Crystal, Symmetry, Case, Theory, Remark, Result, experiment
Tm₃Cu₃Bi₄, "I4̄3d, no. 220", -, r²SCAN, -, E_form -0.54 eV atom⁻¹, -
BaRh₆Si₄, "P6̄m2, no. 187", -, r²SCAN, -, crystallographic density Dx 8.67 g/cm^3; energy relative to competing phases 35 meV atom⁻¹; atomization energy per atom 5.68 eV atom⁻¹; DOS at EF 0.32 per eV per atom, -
ZnNiAl₄O₈, "R3m, no. 160", -, r²SCAN, -, E_form -2.78 eV atom⁻¹, -
Ni15Ti4O24, Cm, -, r²SCAN, -, E_form -1.69 eV atom⁻¹, -
PdAl8Si7O28, P1, (10-1) surface, r²SCAN, may be polar, surface formation energy 1.17 J/m², -
SrCaMg(BO₃)₂(010) surface, "Cm, no. 8", -, r²SCAN, -, surface formation energy 1.66 J/m², -
SrZn₂Sb₂, "P3̄m1, no. 164", -, r²SCAN+rVV10, -, volume 26.8 A^3/atom, volume 27.06 Å³/atom (diffraction)
YBi17In6O36, P1, -, r²SCANh, -, net spin moment 0.00 μB per atom, -
α-silicon nitride(101̄0) surface, "P31c, no. 159", -, r²SCAN, -, surface formation energy 3.01 J/m², Si3N4 (phase not stated): mean surface energy 1.8 J/m² (clean powder surface)
Ba24Sr11ZnO36, Pm, -, r²SCAN0, -, volume 19.6 A^3/atom, -
Tm₂V₃Ge₄, "P2₁/c, no. 14", -, r²SCAN, -, bulk modulus B0 105 GPa, -
strontium orthostannate, "P4₂/ncm, no. 138", -, r²SCAN, -, net spin moment 0.00 μB per atom, -
BiSc₃S₆, "Pnma, no. 62", -, HSE, -, calculated minimum vertical gap between the valence and conduction bands 2.29 eV; calculated energy gap including spin-orbit interaction 1.78 eV, -
Sc₂Co₁₂P₇(123̄1) surface, "P6̄, no. 174", -, r²SCAN, "on the CoP2 side of (12−31), next to Co and Sc", "energy of dissociatively adsorbed NH₃ with adjacent fragments, using the r²SCAN functional -1.49 eV", -
Ra₇CaMn₄Fe₄O₂₄, "R3m, no. 160", -, r²SCAN, -, net spin moment 0.70 μB per atom, -
Ga16Al16As31N, Fmm2, (131) surface, r²SCAN, -, surface formation energy 0.93 J/m², -